Calculated properties

With GGA-PBEsol, we obtain for tetragonal CoNbNiSi2 in I-4m2 a net magnetization of 0.05 μB per atom.
Measurements on FeCo (Pm-3m) find a saturation moment per atom of 2.35 μB (CsCl type (B2), atomically ordered). With GGA-PBE, we obtain for B2 FeCo in Pm-3m a net magnetization of 2.25 μB per atom.
Calculations on rhombohedral Co3Fe4 in R3 (at 10 GPa) with LAK yield a net magnetization of 2.33 μB per atom.
Calculations on tetragonal MnNiZn2 in P4/mmm with LDA yield a net magnetization of 0.62 μB per atom.
Calculations on orthorhombic Fe7Mn in Cmmm (+1% biaxial strain in the (010) plane) with LDA (VWN) yield a net magnetization of 1.92 μB per atom.
With PBE+U, we obtain for Mg2Nb2VO8 in C2/c a net magnetization of 0.00 μB per atom.
Calculations on rhombohedral AlCo in R-3m (-1.5% uniaxial strain along [11-20]) with GGA-PBE yield a net magnetization of 0.32 μB per atom.
Calculations on PtCoPd6 in R-3m with WC yield a net magnetization of 0.38 μB per atom.
Calculations on VW2MoS8 in P3m1 (at 2 GPa) with GGA-PBE yield a net magnetization of 0.06 μB per atom.
Calculations on orthorhombic MnNi in Amm2 with GGA-PBE yield a net magnetization of 0.00 μB per atom.
With GGA-PBE, we obtain for tetragonal As2NiTi5 in I4/mcm a net magnetization of 0.00 μB per atom.
Measurements on unstrained Fe0.75Pt0.25 (Pm-3m) find a saturation moment per atom of 2.15 μB. With r²SCAN, we obtain for L12-ordered Fe3Pt (+2.4% biaxial strain in the (001) plane) a net magnetization of 2.30 μB per atom.
Calculations on CrBr2 in C2/m (at 3 GPa) with PBEsol0 (remark: not the ground state) yield a net magnetization of 1.33 μB per atom.
Calculations on monoclinic CoIrMn2 in C2/m (+3% biaxial strain in the (001) plane) with GGA-PBEsol (remark: not the ground state; doubtful) yield a net magnetization of 0.43 μB per atom.
Calculations on rhombohedral MnSe in R-3m with AM05+U yield a net magnetization of 0.00 μB per atom.
Calculations on tetragonal AgF4NiTl in I4mm with GGA-PBEsol yield a net magnetization of 0.29 μB per atom.